Hf3ZrO8 (space group P-43m) by LDA → formation energy -3.9 eV/atom
lithium nickel oxide (space group P4/mmm), +1.5% isotropic strain within the (110) plane by SevenNet-0 (machine-learned potential) → energy relative to the unstrained cell 3.063 meV/atom, mean in-plane stress, positive in tension 3.839 GPa
La2ZnO4 (space group Cmce) by PBE → formation energy -2.8 eV/atom
zinc-blende aluminum antimonide by PBE → calculated band gap 1.2 eV; vs experimental value: band gap 1.62 eV (300 K)
tetragonal barium peroxide (space group I4/mmm), +1.5% uniaxial deformation along [110] by r2SCAN → volume 17 Å³/atom; vs experimental value: unstrained BaO2 (I4/mmm): volume 16.33 Å³/atom (diffraction)
Ge2O6Sn (space group C2/c), +1% isotropic strain within the (001) plane by PBEsol → volume 14 Å³/atom
Ag2Ta (space group I4/mmm), P = 9 GPa by PBEsol → lattice constant a 2.774 Å, lattice constant c 12.43 Å, density 13.77 g/cm³, mean distance to the nearest neighbour 2.774 Å, mean distance from the Ta site to its 12 nearest neighbours 2.833 Å
GeO4Zr (space group P-4m2) by PBEsol (remark: doubtful) → hole mass (harmonic mean over directions) 1.527 m_e
B3 aluminum arsenide by GW (G0W0@PBE) → calculated band gap 2.0 eV; vs experimental value: band gap 2.16 eV (298 K)
AsBi3Mn4 (space group P-6m2) by MACE-MPA-0 (machine-learned potential) → lowest optical phonon at the zone centre (negative if imaginary) 53.49 cm⁻¹
Al2BaO6Ti (space group R32) by SevenNet-l3i5 (machine-learned potential) → formation energy -2.7 eV/atom
AgPb2 (space group P6/mmm) by LAK → calculated band gap 0.0 eV
HfZr3O8 (space group Cmmm) by r2SCAN → volume 13 Å³/atom
Ga3Pt5 (space group Cmmm), P = 10 GPa by PBE → longest distance from Pt to its first shell of neighbours 3.111 Å, change in volume -4.577 %
Co3Pd (space group Pm-3m), at the lattice parameters of PdCu3 by EAM (force field) (remark: without LO-TO splitting) → highest zone-center phonon frequency 258 cm-1
ordered Si1.5Ge0.5C (space group P3m1) by PBEsol → formation energy 0.0 eV/atom
Co2FeSi6 (space group P-3m1), +2% uniaxial deformation along [0001] by PBEsol → lattice constant a 3.733 Å, lattice constant c 9.434 Å, density 4.990 g/cm³, mean distance to the nearest neighbour 2.303 Å, shortest distance from Co to its first shell of neighbours 2.290 Å, longest distance from Co to its first shell of neighbours 2.333 Å
cubic scandium nitride by PW91 → volume 11 Å³/atom; vs experimental value: volume 11.39 Å³/atom (diffraction)
Co3Cu3HgNi (space group P-6m2) by PET-OMat-S (machine-learned potential) (remark: without LO-TO splitting) → highest zone-center phonon frequency 255 cm-1
thorium titanate (space group C2/m) by HSE06 → calculated smallest direct gap 4.869 eV
Ga2AlB3N6 (space group Amm2) by PBE+D3(BJ) → lattice constant a 6.592 Å, lattice constant b 2.779 Å, lattice constant c 15.18 Å, density 3.379 g/cm³, mean distance to the nearest neighbour 1.567 Å, shortest distance from Al to its first shell of neighbours 1.704 Å
CuO3Ta (space group R-3c) by PBEsol → calculated band gap 0.8 eV; vs experimental value: band gap 2.23 eV (powder, diffuse reflectance)
MoNbW2 (space group P4mm) by PBE → volume 16 Å³/atom
Li5Sn7 (space group I4mm) by PET-MAD-S 1.6 (machine-learned potential) → lowest optical phonon at the zone centre (negative if imaginary) -36.09 cm⁻¹
ReSe6Te2W3 (space group Pmm2) by LDA → density of states within about 0.4 eV of the Fermi level 0.231 states/eV per atom
CdSe2SnTe2Zn2 (space group Cmm2) by PBE → mean electron effective mass 0.32 m_e
Sr3CoIrO6 (space group R-3c) by PBE → net magnetic moment 0.4 μB/atom
PbGeO2 (space group P4mm) by PBE0@PBE → calculated smallest direct gap 3.292 eV
sodium hexafluorophosphate (space group Fm-3m) by GLLB-SC (remark: doubtful: the pseudopotential, basis or grid may have caused an error) → hole mass (harmonic mean over directions) 3.212 m_e
ordered W0.5Mo0.5S0.5Te1.5 (space group Imm2) by LDA (remark: doubtful) → hole mass (harmonic mean over directions) 1.351 m_e
PdSn4 (space group Ccce) by TPSS (remark: doubtful: it includes the strain energy of another functional's geometry) → formation energy -0.3 eV/atom; vs experimental value: formation enthalpy -135 kJ/mol
Ba2Bi4MnRu (space group I-4m2), +1.5% isotropic strain within the (001) plane by PBE (remark: doubtful) → strain normal to the (001) plane -1.692 %